1T-HfSe2 in P-3m1
functional: r2SCAN+D3(BJ)
volume: 25.1 Å³ per atom

ordered Rb₀.₅Na₀.₅LiSe in No. 99
functional: WC
remark: doubtful
hole mass (harmonic mean over directions): 0.907 m_e

MgPt2In in I4/mmm, +1.5% biaxial strain in the (001) plane
functional: DFT-PBEsol
density of states within about 0.2 eV of the Fermi level: 0.332 states/eV per atom
mean Fermi velocity: 7.935 10⁵ m/s
energy relative to the unstrained cell: 4.639 meV/atom
mean in-plane stress, positive in tension: 2.743 GPa

ordered ZrS₁.₂₅Se₀.₇₅ in No. 6
functional: GFN1-xTB (tight binding)
remark: doubtful: it relaxed to a cell whose proportions differ from the given one's by over 8%; without LO-TO splitting
highest zone-center phonon: 281 cm⁻¹

WPd₄ in No. 139
functional: DFT-HSE06
lowest optical phonon at the zone centre (negative if imaginary): 78.15 cm⁻¹

barium zirconate in No. 140, +4.5% shear strain between [110] and [001]
functional: DFT-r2SCAN
static dielectric constant: 51.2
experiment: unstrained BaZrO3 (cubic perovskite, Pm-3m): static permittivity = 43

ordered In₀.₈Ga₀.₂Sb in No. 44, +1.2% biaxial strain in the (001) plane
functional: PET-OMAD-S (machine-learned potential)
lowest optical phonon at the zone centre (negative if imaginary): 35.74 cm⁻¹

VWCo2Sb2 in P-4m2
functional: TM
magnetic moment: 0.49 μB per atom

manganese disulfide in No. 166, +3.6% biaxial strain in the (0001) plane
functional: N12
density of states within about 0.2 eV of the Fermi level: 0.326 states/eV per atom
mean Fermi velocity: 1.748 10⁵ m/s
spin polarisation near the Fermi level: -64.25 %
largest spin moment on one atom: 2.880 μB
experiment: unstrained MnS2 (Pa-3): ordered moment = 5 μB (for Mn, 4.2 K)

Lu2O2Se in P-3m1
functional: DFT-r2SCAN
mean electronic relative permittivity: 5.250
long-wavelength refractive index (mean over directions): 2.291
birefringence (extraordinary less ordinary index): -0.007

RhIrNi₂Al₄ in No. 25
functional: DFT-r2SCAN
density: 8.559 g/cm³
mean distance to the nearest neighbour: 2.501 Å
lattice constant a: 2.911 Å
lattice constant b: 4.169 Å
lattice constant c: 8.321 Å
mean distance from the Rh site to its 14 nearest neighbours: 2.724 Å

Ta3Fe3Ni3Al2Ga in Imm2
functional: HISS
calculated band gap: 0.00 eV

In₂Al₅As₄Sb₃ in No. 160
functional: DFT-r2SCAN
lowest optical phonon at the zone centre (negative if imaginary): 27.68 cm⁻¹

NbPt₃ in No. 221, +1% biaxial strain in the (001) plane
functional: DFT-r2SCAN
density: 17.81 g/cm³
mean distance to the nearest neighbour: 2.807 Å
shortest distance from Nb to its first shell of neighbours: 2.807 Å
longest distance from Nb to its first shell of neighbours: 2.838 Å
strain normal to the (001) plane: -1.233 %

Ta10VCr in C2/m
functional: DFT-r2SCAN
density: 15.42 g/cm³
mean distance to the nearest neighbour: 2.749 Å
lattice constant a: 9.241 Å
lattice constant b: 6.507 Å
lattice constant c: 7.225 Å
β of the conventional cell: 108.6 °

ordered Ge₀.₂₅Si₀.₇₅ in No. 115, -1.5% biaxial strain in the (001) plane
functional: PET-OMAD-S (machine-learned potential)
energy relative to the unstrained cell: 3.988 meV/atom
mean in-plane stress, positive in tension: -2.115 GPa

Pt₃Al in No. 221, -0.75% uniaxial strain along [111]
functional: DFT-HSE06
density of states within about 0.2 eV of the Fermi level: 0.556 states/eV per atom
mean Fermi velocity: 4.568 10⁵ m/s
energy relative to the unstrained cell: 0.694 meV/atom
uniaxial stress, positive in tension: -2.211 GPa

MgSiAsP in No. 24
functional: optB86b-vdW
formation energy: -0.37 eV per atom

barium arsenide in No. 164
functional: DFT-PBEsol
volume: 36.3 Å³ per atom

ordered MgAl₀.₅Ga₀.₅AsO in No. 7
functional: DFT-PBEsol
volume: 16.7 Å³ per atom

KC₂N₂Br in No. 12
functional: DFT-PBEsol
mean electronic relative permittivity: 2.405
long-wavelength refractive index (mean over directions): 1.551

Hf2TiVN in P4/mmm, on the lattice of Hf2TiTaN
functional: DFT-PBEsol
magnetic moment: 0.00 μB per atom

Rb2H2SSe in Pm
functional: WC
hole mass (harmonic mean over directions): 0.947 m_e

NbNi in No. 123
functional: TPSS
calculated band gap: 0.00 eV

monoclinic indium monoselenide in No. 12, +3.38% shear strain between [010] and [100]
functional: r2SCAN50
calculated band gap: 3.75 eV
experiment: unstrained InSe (γ, R3m): band gap = 1.26 eV (single crystal, 300 K, direct)

L12 Pd3Sn in Pm-3m
functional: vdW-DF3-opt2
volume: 16.1 Å³ per atom
experiment: volume = 15.71 Å³/atom (diffraction)

BaYCuSe₃ in No. 63
functional: DFT-HSE06
lowest optical phonon at the zone centre (negative if imaginary): 48.41 cm⁻¹

Zr₃CuAl₃Si₂ in No. 189
functional: optB88-vdW
remark: doubtful: the average over energy may be far from the value at the Fermi level itself, and can even change the other way
density of states within about 0.2 eV of the Fermi level: 0.372 states/eV per atom

manganese metasilicate in No. 51, on the lattice of CuSiO3
functional: DFT-HSE06
calculated band gap: 2.77 eV

VMoSi₃Ge in No. 8, +4.5% biaxial strain in the (100) plane, other dimensions held
functional: DFT-PBEsol
lowest optical phonon at the zone centre (negative if imaginary): 150.0 cm⁻¹

PdNi2Ga in P4/mmm, -0.8% biaxial strain in the (110) plane
functional: AM05
volume: 12.0 Å³ per atom

CoSnCl₅F in No. 1
functional: DFT-PBEsol
bulk modulus: 32 GPa